DFT results

DFT-LDA gives hexagonal cadmium sulfide a polycrystalline shear modulus in the Voigt-Reuss-Hill approximation of 17.32 GPa, a Hill-averaged Young's modulus of 48.27 GPa, a single-crystal elastic constant C11 of 99.72 GPa, a single-crystal elastic constant C12 of 67.67 GPa and a single-crystal elastic constant C13 of 58.24 GPa. In experiments on CdS (P63mc), the shear modulus is 15 GPa, the Young's modulus is 42 GPa (hexagonal, 293 K, polycrystal average from single-crystal data), the C11 is 84.32 GPa (hexagonal, single crystal), the C12 is 50.4 GPa (greenockite, single crystal, 298 K, constant electric field) and the C13 is 46.16 GPa (hexagonal, single crystal, 298 K).
optB88-vdW predicts that ZnIn5 (R32) has a mean atomic volume of 26.5 Å^3/atom.
GGA-PBE gives Pb2SnTiO6 (P4mm) (-1.5% biaxial strain in the (001) plane) (remark: doubtful) a lattice parameter c of 4.577 Å and a lattice strain Δd/d_0 of the (001) planes of 6.295 %.
GGA-PBEsol predicts that orthorhombic Cu5NiSn2 (Amm2, orthorhombic) has a computed VBM–CBM gap of 0.00 eV.
LAK predicts that hexagonal Ag3Sb (P-6m2, hexagonal) (+2% (0001) biaxial strain) (remark: doubtful) has a DOS near E_F (about ±0.2 eV) of 0.331 states/eV per atom and an average Fermi velocity of 10.14 10⁵ m/s.
GGA-PBEsol predicts that cubic manganese (Im-3m, cubic) has a DOS near E_F (about ±0.2 eV) of 2.018 states/eV per atom, an average Fermi velocity of 2.897 10⁵ m/s, a spin polarization P close to the Fermi level of 36.25 %, a polycrystalline shear modulus in the Voigt-Reuss-Hill approximation of 53.11 GPa, a Hill-averaged Young's modulus of 149.0 GPa and a single-crystal elastic constant C11 of 263.3 GPa. As measured, Mn (I-43m) has a shear modulus of 76.4 GPa. As measured, Mn (α, I-43m) has a Young's modulus of 198 GPa (298 K).
r2SCAN meta-GGA gives tetragonal strontium aluminum tantalate (P4/mmm, tetragonal) (+1.5% (110) biaxial strain) a cell length a of 3.944 Å, a lattice parameter c of 7.930 Å, a crystal density of 6.452 g/cm^3, a mean nearest-neighbour distance of 2.101 Å, a shortest bond length from Ta to its first coordination sphere of 1.972 Å and a maximum first-shell Ta–neighbour separation r_max of 1.978 Å.
WC predicts that Nb (Im-3m) (-0.75% biaxial strain in the (001) plane) has a computed VBM–CBM gap of 0.00 eV. As measured, unstrained Nb (Im-3m) has a band gap of 0 eV (a metal, no gap).
r2SCAN meta-GGA gives monoclinic N2NbTi (P2/m, monoclinic) a DOS near E_F (about ±0.4 eV) of 0.421 states/eV per atom.
GGA-PBE predicts that orthorhombic Hg3Se2Te (Imm2, orthorhombic) (remark: doubtful) has a mean atomic volume of 32.7 Å^3/atom.
GGA-PBE predicts that tetragonal As2CaCoFe (I-4m2, tetragonal) has a DOS near E_F (about ±0.2 eV) of 0.539 states/eV per atom.
r2SCAN meta-GGA predicts that rhombohedral AlInO3 (R3c, rhombohedral) has a mean atomic volume of 10.2 Å^3/atom.
RPBE+D3 gives tetragonal bismuth oxychloride a mean atomic volume of 19.6 Å^3/atom. When it is measured, the volume is 18.49 Å³/atom (293 K, diffraction).
GGA-PBE gives rutile SnO2 (P42/mnm) (+1% biaxial strain in the (001) plane) a directional harmonic mean hole mass ⟨1/m_h*⟩⁻¹ of 1.491 mₑ, a strain energy per atom of 1.821 meV per atom and a half-trace of the in-plane stress tensor (compression negative) of 2.545 GPa.
MACE-MPA-0 (machine-learned potential) predicts that L12 AuNi3 has a bulk elastic modulus of 173 GPa.
GGA-PBEsol predicts that SnSi4C5 (P3m1) (+1.5% biaxial strain in the (0001) plane) has a strain energy per atom of 7.673 meV per atom and a half-trace of the in-plane stress tensor (compression negative) of 7.096 GPa.